DFT results

According to GGA-PBE, Mg2HgSn2S5 [I4/mmm] (remark: doubtful) has a density of states N(E) averaged over approximately EF ± 0.2 eV of 0.184 states/eV per atom.
According to GGA-PBE, rocksalt AgF (under biaxial strain of +1.5% in the (001) plane) has an atomic volume of 16 Å3/atom. In experiments on unstrained AgF (Fm-3m), the volume is 14.89 Å³/atom (diffraction).
At the HSE06+D3(BJ) level, ordered Ge0.25Si0.75O2 [Cmmm] shows a calculated electronic band gap of 5.6 eV.
At the PET-OMAD-S+D3(BJ) (machine-learned potential) level, Ga2AlN3 [I-4m2] shows a stiffness matrix element C44 of 147.8 GPa, a Voigt-Reuss-Hill Poisson ratio ν_VRH of 0.272, an empirically estimated Vickers hardness of 15.69 GPa, a polycrystalline longitudinal elastic wave velocity vl of 7.910 km s⁻¹, a S-wave velocity of the polycrystalline material of 4.428 km s⁻¹ and a θD from the mean sound velocity of 662.1 K.